Ba3MgTa2S9 (P-3m1) was studied in MACE-MPA-0 (machine-learned potential), where its bulk modulus equals 57 GPa. Within PET-OMat-S (machine-learned potential), orthorhombic TaV3Ni4 (Pmm2, #25) is found to have a bulk modulus of 198 GPa. rhombohedral HgMg3S3Te (R3m, #160) was studied in DFT-PBEsol, where its bulk modulus equals 51 GPa. triclinic Zn2HgTe3 (P1, #1) was studied in Stillinger-Weber (force field), where its bulk modulus equals 62 GPa. Within rVV10, rhombohedral molybdenum disulfide (MoS2) (R-3m, #166) (keeping the NbS2 lattice) is found to have a bulk modulus of 28 GPa. In the lab, unstrained MoS2 (P63/mmc) shows a bulk modulus of 53.4 GPa (powder, energy-dispersive synchrotron XRD in a diamond anvil cell). Na4In4Po3Te (Cm) was studied in PET-MAD-S 1.6 (machine-learned potential), where its bulk modulus equals 23 GPa. tetragonal Zr4W (I4/m, #87) was studied in DFT-PBEsol, where its bulk modulus equals 106 GPa. tetragonal ordered Hf0.5Ti1.5N (P4mm, #99) was studied in PET-OMat-S (machine-learned potential), where its bulk modulus equals 172 GPa. Within DFT-PBEsol, tetragonal Pd7Cu (I4/mmm, #139) is found to have a bulk modulus of 201 GPa. rhombohedral KScSSe (R3m, #160) was studied in DFT-PBEsol, where its bulk modulus equals 49 GPa. tetragonal K2NaGeOF5 (I4mm, #107) was studied in SevenNet-l3i5 (machine-learned potential), where its bulk modulus equals 37 GPa. Within DFT-r2SCAN, tetragonal TaOF2 (P4/mmm, #123) is found to have a bulk modulus of 154 GPa. monoclinic AgYS2O8 (C2/m, #12) was studied in MACE-MPA-0 (machine-learned potential) (remark: doubtful: it relaxed to a cell whose proportions differ from the given one's by over 8%), where its bulk modulus equals 24 GPa. Within DFT-PBEsol, tetragonal Ba5Bi2OTe (P4/mmm, #123) is found to have a bulk modulus of 34 GPa. Ag2CdSiSeTe3 (Aem2) (Cm order with 42% unlike pairs) was studied in PET-OMAD-S (machine-learned potential), where its bulk modulus equals 47 GPa. Within PET-MAD-S 1.6 (machine-learned potential), orthorhombic Rb2MgPo2 (Ibam, #72) is found to have a bulk modulus of 16 GPa. monoclinic Ag4AlGa3Se8 (C2, #5) was studied in SevenNet-l3i5 (machine-learned potential), where its bulk modulus equals 50 GPa. Within DFT-r2SCAN, rhombohedral MgIn2SiO6 (R-3, #148) is found to have a bulk modulus of 163 GPa. monoclinic Y3AsS (P21/m, #11) was studied in PET-MAD-S 1.6 (machine-learned potential), where its bulk modulus equals 68 GPa. Within PET-OMat-S (machine-learned potential), trigonal Al3PAsSb (P3m1, #156) is found to have a bulk modulus of 62 GPa. Within PET-OMat-S (machine-learned potential), tetragonal MgSc2Rh (P4/mmm, #123) (keeping the MgSc2Co lattice) is found to have a bulk modulus of 50 GPa. Within DFT-r2SCAN, tetragonal CaSr3Pd (I4mm, #107) (keeping the BaSr3Pd lattice) is found to have a bulk modulus of 12 GPa. Within AM05, hexagonal K2AgCuTe2 (P-6m2, #187) is found to have a bulk modulus of 32 GPa. orthorhombic RbNa2Bi (Pmmn, #59) was studied in DFT-r2SCAN, where its bulk modulus equals 12 GPa. Mg3Be2Se4Te (Imm2) was studied in PET-OMAD-S (machine-learned potential), where its bulk modulus equals 49 GPa. Within PET-OMat-S (machine-learned potential), Ba2Zn7Ga (P-4m2) is found to have a bulk modulus of 39 GPa. Within DFT-PBEsol, Ca4HgPb2 (R-3m) is found to have a bulk modulus of 34 GPa. zinc-blende strontium oxide (F-43m, #216) was studied in B3PW91 (remark: doubtful), where its bulk modulus equals 63 GPa. Measurements on SrO (rock salt, Fm-3m) find a bulk modulus of 89.26 GPa (single crystal, 298 K, isothermal, ultrasonic pulse). Within SevenNet-l3i5 (machine-learned potential), rhombohedral NbCoSi (R-3m, #166) is found to have a bulk modulus of 151 GPa. Within DFT-r2SCAN, tetragonal LuPt5As (P4/mmm, #123) is found to have a bulk modulus of 200 GPa. tetragonal NaCuC2 (P4/mmm, #123) was studied in DFT-PBEsol, where its bulk modulus equals 46 GPa. tetragonal Ti5MoSi2 (P-4m2, #115) was studied in PET-OMat-S (machine-learned potential), where its bulk modulus equals 141 GPa.